First-principles data

With r²SCAN+rVV10, we obtain for CaPtO3 (Cmcm) a V/N of 11.3 Å^3/atom. As measured, CaPtO3 (Cmcm) has a volume of 11.40 Å³/atom (diffraction). With r²SCAN+U, we obtain for Mn5SiO12 (Cmmm) a modulus of elasticity in shear of 138 GPa and an E of 351 GPa.